Computed values

GeNiPdSi (space group Pmm2, No. 25) by DFT (r2SCAN) => volume per atom 13.6 Å^3/atom
MoTaW<sub>6</sub> (space group R-3m, No. 166), (2,2) superlattice by DFT-PBE => volume per atom 16.3 Å^3/atom
ordered ZnSe<sub>0.25</sub>S<sub>0.25</sub>Te<sub>0.5</sub> (space group P3m1, No. 156), (1,1) superlattice by DFT-PBE => volume per atom 25.5 Å^3/atom
2H-AlCuO<sub>2</sub> (space group P6<sub>3</sub>/mmc, No. 194) by rigid-ion Morse (force field) => volume per atom 9.8 Å^3/atom; vs lab value: volume 9.99 Å³/atom (diffraction)
3C-GaP by PET-OMAD-S (machine-learned potential) => volume per atom 20.1 Å^3/atom; vs lab value: volume 20.24 Å³/atom (diffraction)
Br<sub>3</sub>Cl<sub>3</sub>Cs<sub>2</sub>W (space group R3m, No. 160), (1,1) superlattice by DFT-PBEsol => volume per atom 31.1 Å^3/atom
SrCaScReO6 (space group F-43m), 1 + 1 superlattice by SevenNet-l3i5 (machine-learned potential) => volume per atom 13.1 Å^3/atom
CdMg<sub>2</sub>P<sub>2</sub> (space group P-4m2, No. 115) by MACE-MPA-0 (machine-learned potential) => volume per atom 20.0 Å^3/atom
ZnCdTe2 (space group P3m1), 2 + 2 superlattice by DFT-PBE => volume per atom 32.9 Å^3/atom
Ca3Pb (space group Pm-3m) by PET-MAD-S 1.6 (machine-learned potential) => volume per atom 32.1 Å^3/atom
alpha-Zr (space group P63/mmc) by DFT-PBEsol => volume per atom 22.4 Å^3/atom; vs lab value: volume 23.28 Å³/atom (diffraction)
NbO<sub>4</sub>Y (space group P2/c, No. 13) by DFT-PBEsol => volume per atom 12.0 Å^3/atom; vs lab value: NbO4Y (C2/c): volume 12.22 Å³/atom (diffraction)
Ge<sub>4</sub>PdPt<sub>3</sub> (space group Pm, No. 6) by PET-OMat-S (machine-learned potential) => volume per atom 16.8 Å^3/atom
FeSb<sub>2</sub> (space group Pnnm, No. 58) by DFT-PBE => volume per atom 20.6 Å^3/atom; vs lab value: volume 20.94 Å³/atom (diffraction)
CuPt (space group P4/mmm, No. 123), (3,3) superlattice by PET-MAD-S 1.6 (machine-learned potential) => volume per atom 13.5 Å^3/atom
N<sub>2</sub>ScY (space group R-3m, No. 166) by PET-MAD-S 1.6 (machine-learned potential) => volume per atom 13.0 Å^3/atom
ordered Sn<sub>0.5</sub>Ge<sub>0.5</sub>S<sub>0.75</sub>SeTe<sub>0.25</sub> (space group P3m1, No. 156), (4,4) superlattice by rev-vdW-DF2 => volume per atom 23.9 Å^3/atom
CNNb<sub>4</sub>O<sub>2</sub> (space group R-3m, No. 166), (1,1) superlattice by DFT-PBEsol => volume per atom 11.1 Å^3/atom
CoNiTa<sub>4</sub> (space group P4/nmm, No. 129), (2,2) superlattice by SevenNet-0 (machine-learned potential) => volume per atom 17.3 Å^3/atom
O<sub>6</sub>SnSr<sub>2</sub>Ta (space group P4/mmm, No. 123) by MACE-MPA-0 (machine-learned potential) => volume per atom 13.9 Å^3/atom
HfO<sub>3</sub>Pb (space group P4mm, No. 99) by SevenNet-l3i5 (machine-learned potential) => volume per atom 14.5 Å^3/atom; vs lab value: HfO3Pb (Pbam): volume 14.12 Å³/atom (diffraction)
AlGaO<sub>3</sub> (space group Cm, No. 8), (2,2) superlattice by PET-OMAD-S (machine-learned potential) => volume per atom 13.8 Å^3/atom
ordered Ba<sub>0.5</sub>Sr<sub>0.5</sub>O<sub>2</sub> (space group Pmmn, No. 59), (2,2) superlattice by DFT-PBEsol => volume per atom 15.0 Å^3/atom
As<sub>4</sub>In<sub>6</sub>NP (space group Pmm2, No. 25), (2,2) superlattice by PBE+D3 => volume per atom 26.0 Å^3/atom
ordered RhSi<sub>0.5</sub>Ge<sub>0.5</sub> (space group Pmc2<sub>1</sub>, No. 26), (3,3) superlattice by SevenNet-0 (machine-learned potential) => volume per atom 14.8 Å^3/atom
PbSeSnTe (space group P4/mmm, No. 123) by DFT-PBEsol => volume per atom 30.1 Å^3/atom
ordered Al<sub>0.5</sub>Ga<sub>0.5</sub>P (space group P3m1, No. 156), (2,2) superlattice by GFN1-xTB (tight binding) => volume per atom 22.0 Å^3/atom
alpha-BeBr<sub>2</sub> by DFT (LDA) => volume per atom 24.4 Å^3/atom; vs lab value: volume 26.77 Å³/atom (diffraction)
As<sub>4</sub>In<sub>6</sub>PSb (space group P3m1, No. 156), (2,2) superlattice by PET-OMAD-S (machine-learned potential) => volume per atom 28.8 Å^3/atom
ordered Cd<sub>0.5</sub>Mg<sub>0.25</sub>Zn<sub>0.25</sub>S<sub>0.5</sub>Se<sub>0.5</sub> (space group P3m1, No. 156), (3,3) superlattice by MACE-MPA-0 (machine-learned potential) => volume per atom 25.9 Å^3/atom
PdPtSr (space group P-4m2, No. 115), (2,2) superlattice by PET-OMat-S (machine-learned potential) => volume per atom 20.6 Å^3/atom
SrTiO3 (space group P4mm) by DFT-PBE => volume per atom 12.3 Å^3/atom; vs lab value: SrTiO3 (Pm-3m): volume 11.91 Å³/atom (diffraction)